Calculated properties

At the DFT (PBEsol) level, HfZrTi2N4 (Pmm2) shows a formation energy of -1.80 eV per atom.

At the PBEsol+DMFT level, VNO (#109) (on the lattice of NbNO) shows a largest lasting moment of a d shell in the paramagnet of 0.000 μB and a largest instantaneous moment of a d shell of 1.552 μB.

According to DFT (r2SCAN), TiVW (#107) has a computed band gap of 0.00 eV.

At the DFT (r2SCAN) level, SiO2 (#72) shows a lowest optical phonon at the zone centre (negative if imaginary) of -45.39 cm⁻¹, a mean electronic relative permittivity of 2.343 and a long-wavelength refractive index (mean over directions) of 1.531. Experiment gives SiO2 (phase not stated) an electronic permittivity of 2.3 (square of refractive index). Experiment gives SiO2 (quartz, P3121) a refractive index of 1.553 (at 589.3 nm, 293 K).

According to DFT (r2SCAN), DyRu2P2 (#139) has a density of states within about 0.2 eV of the Fermi level of 0.547 states/eV per atom, a spin polarisation near the Fermi level of -38.85 % and a largest spin moment on one atom of 4.716 μB.

At the DFT (PBEsol) level, bixbyite Al2O3 (Ia-3) shows a lowest optical phonon at the zone centre (negative if imaginary) of 241.9 cm⁻¹, a mean electronic relative permittivity of 3.262, a long-wavelength refractive index (mean over directions) of 1.806 and a birefringence (extraordinary less ordinary index) of 0.000. In experiments on Al2O3 (amorphous), the electronic permittivity is 3.2. In experiments on Al2O3 (sapphire, R-3c), the refractive index is 1.76 (birefringent) and the size of the birefringence is 0.008 (single crystal, at 1053 nm).

According to HISS, K4Au4Se2TeS (#44) has a computed band gap of 3.04 eV.

At the r²SCAN+D3(BJ) level, Ga6Se5S (#156) (+1.6% uniaxial strain along [1-100]) shows an energy relative to the unstrained cell of 1.827 meV/atom and a uniaxial stress, positive in tension of 1.517 GPa.

At the MACE-MPA-0 (machine-learned potential) level, NbCo3 (#69) shows a volume of 12.4 Å³ per atom.

At the DFT (PBEsol) level, In5GaAs2Sb4 (#5) (+4.5% biaxial strain in the (001) plane) shows a lowest optical phonon at the zone centre (negative if imaginary) of 41.54 cm⁻¹.

According to SG4, Hg2SnSiAs4 (#82) (-1% biaxial strain in the (001) plane) (remark: without LO-TO splitting) has a highest zone-center phonon of 366 cm⁻¹.

At the DFT (r2SCAN) level, TiVNb2N2 (#44) shows a formation energy of -1.02 eV per atom.

According to rMS-RPBEl, PtAgCu (P3m1) has a volume of 14.5 Å³ per atom.

At the DFT (PBEsol) level, NaSr2LaSe4 (#10) (-1.5% biaxial strain in the (001) plane) (remark: without LO-TO splitting) shows a highest zone-center phonon of 183 cm⁻¹.

At the PET-MAD-S 1.6 (machine-learned potential) level, Mg2Cd2SeS3 (P1) shows a bulk modulus of 54 GPa.

According to HISS, CGe2Si2 (#160) has a volume of 16.6 Å³ per atom.

At the hybrid DFT (HSE06) level, α-PbO shows a computed smallest direct gap of 3.295 eV. Experimentally, it has a smallest direct gap of 2.84 eV (300 K, optical absorption).

At the PET-OMat-S (machine-learned potential) level, Co5PtNi2 (#139) shows a formation energy of -0.02 eV per atom.

According to DFT (PBEsol), Ni2PdO4 (#65) has a formation energy of -0.56 eV per atom.

According to revM06, Al3N2P (#44) has a computed smallest direct gap of 2.005 eV.

At the DFT (PBEsol) level, MgCdGe2P3As (P1) shows a longitudinal speed of sound in a polycrystal of 5.162 km/s, a transverse speed of sound in a polycrystal of 2.771 km/s and an elastic Debye temperature of 325.5 K.

At the DFT (r2SCAN) level, Ag2Al5 (#12) shows an electron-phonon coupling constant λ of 0.481 and an electrons' mean free path at 300 K of 11.79 nm.

At the r²SCAN+rVV10+SOC level, Hf2ZrTiO8 (#121) shows a computed band gap of 3.92 eV.

At the hybrid DFT (HSE06) level, zinc-blende CdTe (F-43m) (+1.12% shear strain between [001] and [110]) shows a computed band gap of 1.49 eV. When unstrained CdTe (sphalerite, F-43m) is measured, the band gap is 1.5 eV (at Γ).

At the DFT (PBEsol) level, WRu (#2) (remark: doubtful: it relaxed to a cell whose proportions differ from the given one's by over 8%) shows a density of states within about 0.4 eV of the Fermi level of 0.783 states/eV per atom, a Drude plasma energy (mean over directions) of 5.460 eV and a resistivity times mean free path, ρλ (mean over directions) of 9.261 10⁻¹⁶ Ω m².

According to rVV10, Nowotny–Juza LiZnN has a volume of 10.1 Å³ per atom. In experiments on it, the volume is 9.67 Å³/atom (diffraction).

According to DFT (r2SCAN), Sc2Cd (#63) has a density of 4.902 g/cm³, a mean distance to the nearest neighbour of 3.020 Å, a lattice constant a of 3.501 Å, a lattice constant b of 15.69 Å, a lattice constant c of 4.991 Å and a mean distance from the Cd site to its 12 nearest neighbours of 3.187 Å.

At the DFT (PBEsol) level, Mg6CdZnTe8 (P4/mmm) (remark: without LO-TO splitting) shows a highest zone-center phonon of 199 cm⁻¹.

According to DFT (r2SCAN), Sr4InGa5Si2 (Imm2) has a density of 4.679 g/cm³, a mean distance to the nearest neighbour of 2.754 Å, a lattice constant a of 4.305 Å, a lattice constant b of 19.15 Å, a lattice constant c of 7.490 Å and a mean distance from the Sr site to its 12 nearest neighbours of 3.457 Å.

According to SevenNet-l3i5 (machine-learned potential), Sn3S3Se2Te (P3m1) (remark: doubtful: it includes the strain energy of another functional's geometry) has a formation energy of -0.29 eV per atom.

According to DFT (r2SCAN), CaSbO2Cl (#11) has a lowest optical phonon at the zone centre (negative if imaginary) of 87.54 cm⁻¹, a mean electronic relative permittivity of 3.650 and a long-wavelength refractive index (mean over directions) of 1.910.

According to hybrid DFT (HSE06), Ga2SbBi (I-42d) has a density of states within about 0.2 eV of the Fermi level of 0.008 states/eV per atom.